Calculated properties

When BaP4 (P21/c) is calculated with DFT-HSE06, the computed Eg is 0.62 eV.
We ran GAM on Mg6NPSb2 (Fm-3m) and found that its computed Eg is 0.16 eV.
When Rb2HfCl2I4 (C2/m) (-1% [100] uniaxial strain) is calculated with DFT-HSE06, the computed Eg is 3.39 eV.
We ran DFT-PBEsol on InAl2AsP2 (P3m1) and found that its computed Eg is 1.27 eV.
We ran HSE06+D3(BJ) on SiP (R3m) (+3% strain along [1-100], no Poisson relaxation) and found that its computed Eg is 0.60 eV. Experiment gives unstrained SiP (Cmc21) a band gap of 1.71 eV.
When AgGeBi (P3m1) is calculated with HSE03+SOC, the computed Eg is 0.00 eV.
When B6P2AsSb3 (P3m1) (-1.6% equibiaxial strain in (10-10)) is calculated with DFT-PBEsol, the computed Eg is 0.00 eV.
We ran DFT-PBEsol on CaO (under an applied pressure of 12 GPa) and found that its computed Eg is 3.46 eV. In the lab, CaO (Fm-3m) at ambient pressure shows a band gap of 6.9 eV (direct, optical).